Computed values

| formula | symmetry | case | functional | driving force to decompose in water at pH 7 and 1.23 V [eV per atom] | share of its atoms other than O and H that dissolve or leave as gas at pH 7 and 1.23 V [%] | volume of the solids with oxygen that it turns into at pH 7 and 1.23 V, over its own |
|---|---|---|---|---|---|---|
| Sc3P2 (scandium phosphide) | #62 | pH: 7 | a Pourbaix diagram (r2SCAN, with tabulated energies of ions and oxides) | 7.86 | 0.00 | 2.9 |